Bi$_5$SeS$_4$ [Immm, No. 71]
functional: DFT-HSE06
calculated band gap: 0.00 eV

C$_{10}$H$_8$Br$_2$Fe [P2$_1$, No. 4], at 1 GPa
functional: r²SCAN+D3(BJ)
cell volume per atom: 10.6 Å3/atom
expt.: C10H8Br2Fe (P21) at ambient pressure: volume 11.53 Å³/atom (100 K, diffraction)

VWIn [P3m1, No. 156]
functional: DFT-r2SCAN
E$_f$: 0.22 eV/atom

LaBr$_3$ [R-3, No. 148]
functional: HSE06+D3
ρ$_{calc}$: 3.759 g/cm3
nearest-neighbor distance averaged over all atoms: 2.942 angstrom
a: 7.668 angstrom
c: 19.71 angstrom
average nearest-neighbor distance at the 6-coordinate La site: 2.944 angstrom
expt.: LaBr3 (P63/m): density 5.1 g/cm³

GdYAs$_2$ [R-3m, No. 166]
functional: PET-OMat-S (machine-learned potential)
E$_f$: -1.55 eV/atom

Ba2IrO6 [Fm-3m]
functional: SCAN
remark: doubtful: it includes the strain energy of another functional's geometry
E$_f$: -1.81 eV/atom

PdCo$_2$Si$_4$ [R-3m, No. 166]
functional: DFT-r2SCAN
average DOS within approximately ±0.2 eV of the Fermi level: 0.453 states/eV per atom

SrLaVO$_4$ [I4mm, No. 107]
functional: HISS
remark: doubtful: it includes the strain energy of another functional's geometry
relative energy E$_{rel}$ (reference: Cmmm structure): -0.72 meV atom⁻¹

Cs$_4$Pd$_2$Te$_3$Se [Cmc2$_1$, No. 36], 50% unlike-species pairs, Cm ordering
functional: DFT-HSE06
calculated band gap: 1.80 eV

Zr$_2$RuPt$_3$Si$_4$ [P-4m2, No. 115]
functional: DFT-PBEsol
calculated band gap: 0.00 eV

Cd$_6$HgTe$_7$ [R3m, No. 160]
functional: DFT-PBEsol
remark: doubtful: the gap is so narrow that the bands may be inverted
average electron effective mass: 0.03 m0

KCaHf2O6 [Cmmm]
functional: DFT (LDA)
average DOS within approximately ±0.2 eV of the Fermi level: 0.674 states/eV per atom

ScGe$_2$ [Cmcm, No. 63]
functional: GAM
remark: doubtful: it relaxed to a cell whose proportions differ from the given one's by over 8%
E$_f$: -0.45 eV/atom

C$_5$N$_4$ [R3c, No. 161], +2% (11-20) biaxial strain
functional: rev-vdW-DF2
strong-absorption onset (α = 10 μm⁻¹): 5.963 eV
reflectance at 589 nm: 8.074 %
index of refraction at 589 nm: 1.794
extinction coefficient k at 589 nm: 0.000
index of refraction at 193 nm: 3.185
extinction coefficient k at 193 nm: 0.733

Ge$_2$SeTe [Cm, No. 8], -1.5% (001) biaxial strain
functional: DFT-PBEsol
cell volume per atom: 23.6 Å3/atom

TaNbTe$_4$ [R3m, No. 160]
functional: r²SCAN+D3(BJ)
bulk modulus B$_0$: 38 GPa